Simulation summary

According to vdW-DF-cx, a (001) film of ZrO2 (about 14 Å thick, with S for the outermost O) has a calculated VBM–CBM gap of 2.05 eV.
According to PBE+D3(BJ), a neutral Mo vacancy (site 1 of 2) in orthorhombic Mo3ReS8 (Imm2) (24-atom cell, chemical potentials of the pure elements) has an E_form of 6.27 eV.
At the DFT-r2SCAN level, the (010) facet of monoclinic PtPdSi2 (P2_1/m) (film 3.6 angstroms in thickness) shows an electronic density of states near the Fermi level (within about 0.2 eV) of 0.584 states/eV per atom.
According to DFT-PBEsol, triclinic SiGe3N4O2 (P1) has a volume per atom of 13.4 Å3/atom.
According to HSEsol, the (001) surface of rock-salt SrS (Fm-3m) (8.9 Å film) has a conduction band minimum below the vacuum level of 1.83 eV.
According to DFT-r2SCAN, monoclinic FeCo2Pd3 (Cm) has a net magnetic moment μ of 1.33 μB per atom.
At the DFT (LDA) level, α-titanium trichloride (remark: doubtful: it includes the strain energy of another functional's geometry) shows a heat of formation of -1.84 eV atom⁻¹. Measurements on it find a formation enthalpy of -172.5 kcal/mol (BiI3 type, 298 K).
At the SevenNet-l3i5 (machine-learned potential) level, PtNiGeSi (Pmn21) shows a B_0 of 149 GPa.
According to DFT-PBEsol, trigonal magnesium tin nitride (P3m1) has a unit cell dimension a of 3.420 Å, a lattice constant c of 5.543 Å, a crystallographic density D_x of 5.058 g cm⁻³, a mean nearest-neighbour (NN) spacing of 2.046 Å and a smallest interatomic separation of 1.994 Å.
According to AM05, orthorhombic NbMo (Cmmm) has a calculated VBM–CBM gap of 0.00 eV.
According to WC+SOC, the (110) surface of zinc-blende GaAs (F-43m) (4.1 Å film) has an E_vac − E_VBM of 5.27 eV. Experimentally, it has an ionisation energy of 5.4 eV (single crystal, (110) face, cleaved surface, photoelectric yield spectra).
At the r2SCAN+D3(BJ) level, Ga4Se3S (P3m1) shows a calculated widest band gap in the vicinity of the Fermi level of 1.420 eV and a calculated electronic gap between occupied and empty levels of 1.420 eV.
At the r2SCAN+D3(BJ) level, a (100) film of NaAlSi (about 8 Å thick, with Tl for the outermost Al) shows a work function of 3.70 eV.
According to DFT (LDA), a Ga substitutional on Ge in trigonal magnesium germanium nitride (P3m1) (-0.5% biaxial strain in the (0001) plane (indexed on the ordered cell), 1 in 9) (remark: doubtful: the moment doesn't fit the electron count, so bands are partly filled on this k-mesh) has a total spin moment m_s of the cell of 0.779 Bohr magnetons and a max. atomic spin moment m_s of 0.279 Bohr magnetons.
At the DFT-r2SCAN level, the (100) facet of orthorhombic PdNiGe2 (Pmn2_1) (film 5.4 angstroms in thickness) shows an electronic density of states near the Fermi level (within about 0.2 eV) of 0.430 states/eV per atom.
At the DFT-PBEsol level, the (100) facet of tetragonal Co2NiSi6 (I4/mmm) (film 3.8 angstroms in thickness) shows a γ_surf of 1.79 J m-2.
At the PET-OMAD-S (machine-learned potential) level, wulfenite (PbMoO4) (I41/a) shows a volume per atom of 14.7 Å3/atom. Measurements on it find a volume of 14.90 Å³/atom (diffraction).
At the DFT-PBEsol level, the (010) facet of monoclinic VNbO4 (P2_1/c) (film 4.7 angstroms in thickness) shows a net magnetic moment μ of 0.33 μB per atom.
At the DFT-HSE06 level, the (001) facet of tetragonal SnGeO4 (P-42_1m) (film 12.2 angstroms in thickness) shows a conduction band minimum below the vacuum level of 5.40 eV.
According to r2SCAN+D4, an In substitutional on Cd in greenockite (cadmium sulfide) (on 1 of 18 sublattice sites) (remark: doubtful: it includes the strain energy of another functional's geometry) has a substitutional energy of 1.03 eV.
According to HSE06@PBE, the (11-20) facet of rhombohedral GaAlO3 (R3c) (film 4.9 angstroms in thickness) has a calculated VBM–CBM gap of 3.71 eV. In experiments on GaAlO3 (alloy, R-3c), the band gap is 6.45 eV (film, XPS energy-loss onset).
According to MACE-MPA-0 (machine-learned potential), rhombohedral Al3Ga2As3Sb2 (R3m) has a shear modulus (VRH average) of 27.63 GPa, an E_VRH of 71.65 GPa, a c11 of 102.4 GPa, a c12 of 40.01 GPa, a c13 of 32.64 GPa and a c33 of 112.8 GPa.
At the PBE+D3(BJ) level, a Sb substitutional on Se (next to 3 Nb) in hexagonal NbWSe4 (P-6m2) (on 1 of 16 sublattice sites) shows an electronic density of states near the Fermi level (within about 0.4 eV) of 0.382 states/eV per atom.
According to DFT-PBEsol, cubic Ni4CuAgTe8 (F-43m) has a crystallographic density D_x of 7.394 g cm⁻³, a mean nearest-neighbour (NN) spacing of 2.570 Å, a unit cell dimension a of 10.86 Å, a mean separation ⟨d⟩ between silver and its 4 closest neighbors of 2.651 Å and a mean separation ⟨d⟩ between copper and its 4 closest neighbors of 2.564 Å.